DFT results

* α-tungsten monoboride (I4_1/amd): HSE06+D3 volume 10.0 Å³/atom [measured: volume = 10.27 Å³/atom (diffraction)]